Calculated properties

Task: estimate the DFT (PBEsol) result for Ni3Sb2Te2 in Cm, #8.
Answer: density 8.34 g/cm³, energy above competing phases 45 meV/atom and states at Fermi level 0.50 per eV per atom

Q: What does diffusion Monte Carlo on cohesion (with LDA's fixed nodes) give for GeSe in Cmcm, #63?
A: The cohesive energy by diffusion Monte Carlo is 3.32 eV per atom.
In the lab, GeSe (Pnma) shows a cohesive energy of 642 kJ/mol (heats of formation).

Task: estimate the hybrid DFT (HSE06) result for Nd2Sn2O7 in Fd-3m (remark: 4f levels left out).
Answer: computed band gap 4.44 eV
Experiment gives it a band gap of 3.5 eV (pyrochlore).

Q: What does the RPA on a second structure type (on r2SCAN's orbitals) give for IrSn2 in Fm-3m?
A: The relative energy of the rutile form by the RPA is 123 meV per atom and the absolute RPA energy difference from the rutile form is 123 meV per atom.

Q: What does DFT (r2SCAN) give for the (010) Ti5Sb surface in Cmmm, #65?
A: The surface energy is 1.31 J/m2.

Task: estimate the DFT (r2SCAN) result for the (201) surface of BaSc2F8 in C2.
Answer: surface energy 0.47 J/m2

Q: What does DFT (r2SCAN) give for Sr3Ni4Zn4 in Immm, #71?
A: The volume is 18.9 Å³/atom.

Task: estimate the DFT (r2SCAN) result for the (001) NaYMgWO6 surface in P2_1, #4.
Answer: ionization potential 5.39 eV

Q: What does DFT (r2SCAN) give for LiCa4B3N6 in Im-3m, #229?
A: The formation energy is -1.34 eV/atom.

Task: estimate the DFT (r2SCAN) result for half-Heusler MnPtSn in F-43m.
Answer: size of the spin polarisation at Fermi level 26 %

Q: What does DFT (r2SCAN) give for KCo2Se3 in Cmcm, #63?
A: The magnetic moment is 0.00 μB/atom.

Q: What does r2SCAN0 give for chalcopyrite MgSiAs2 in I-42d?
A: The computed band gap is 2.62 eV.
As measured, MgSiAs2 (I-42d) has a band gap of 1.83 eV.

Q: What does DFT (r2SCAN) give for the (110) Na2Bi4O7 surface in C2/c, #15?
A: The ionization potential is 5.26 eV.

Task: estimate the DFT (r2SCAN) result for the (105) Fe2Ir3 surface in I4/mmm, #139.
Answer: work function 5.16 eV

Q: What does DFT (r2SCAN) give for Co21Ga2B6 in Fm-3m, #225?
A: The largest atomic moment is 2.09 μB, the magnetisation is 1.08 T, the size of the spin polarisation at Fermi level is 59 % and the lead of parallel spins over the best other order is 26 meV per magnetic atom.

Q: What does DFT (r2SCAN) give for the (001) surface of Ba3Ti2O7 in I4/mmm?
A: The surface energy is 0.40 J/m2.

Q: What does r2SCAN+rVV10 give for the (0001) Bi3Te2Se surface in P-3m1, #164?
A: The surface energy is 0.15 J/m2.

Task: estimate the DFT (r2SCAN) result for the (211) C15b ZrNi5 surface.
Answer: surface energy 2.43 J/m2

Q: What does r2SCAN+rVV10 give for CaPt2In7 in I4/mmm?
A: The volume is 22.8 Å³/atom.

Q: What does G0W0 from HSE06 with spin-orbit coupling give for In2SnTe in I-42d, #122?
A: The inversion energy by G0W0 (negative if inverted) is 0.17 eV and the margin of the class by G0W0 is 0.17 eV.

Q: What does hybrid DFT (HSE06) give for In2AlAsS3 in Cm, #8?
A: The computed least direct gap is 1.57 eV and the computed band gap with spin-orbit coupling is 1.37 eV.

Task: estimate the DFT (r2SCAN) result for MgIn2Cl4 in Pbam, #55.
Answer: shear modulus 10 GPa and Young's modulus 24 GPa

Task: estimate the DFT (r2SCAN) result for the (001) surface of ErCoB in P4/nmm (no spin).
Answer: surface energy 0.91 J/m2

Task: estimate the r2SCAN+U result for Li3V5O10 in P-1, #2.
Answer: density 3.99 g/cm³ and energy above competing phases 57 meV/atom

Q: What does hybrid DFT (HSE06) give for AuGaI4 in P2/c, #13?
A: The computed band gap is 2.59 eV.

Task: estimate the r2SCAN+U result for ScVO3 in Ibca, #73.
Answer: formation energy -3.22 eV/atom

Q: What does DFT (r2SCAN) give for TiPo in P63/mmc?
A: The formation energy is -0.39 eV/atom.

Task: estimate the r2SCAN+rVV10 result for NaCdAs in Pnma.
Answer: volume 22.2 Å³/atom
In experiments on it, the volume is 22.71 Å³/atom (diffraction).

Task: estimate the the RPA on a reaction (on r2SCAN's orbitals) result for K2LiAlH6 in R-3m, #166.
Answer: energy to give off H2 by the RPA 1.03 eV per molecule

Q: What does DFT (r2SCAN) give for Ho2Ta2C3 in C2/m, #12?
A: The shear modulus is 121 GPa and the Young's modulus is 293 GPa.

Task: estimate the PBEsol+DMFT at 600 K, paramagnetic result for Hf3TiN4 in R-3m.
Answer: mass enhancement by DMFT 1.10, electronic heat capacity coefficient γ by DMFT, per formula unit 6.8 mJ/(mol K²), instantaneous local moment by DMFT 1.436 μB, lasting local moment by DMFT 0.11 μB and paramagnet's gap by DMFT 0.0 eV

Task: estimate the DFT (r2SCAN) result for Gd3InO6 in Ia-3, #206.
Answer: largest atomic moment 6.85 μB, magnetisation 0.00 T and lead of parallel spins over the best other order -5 meV per magnetic atom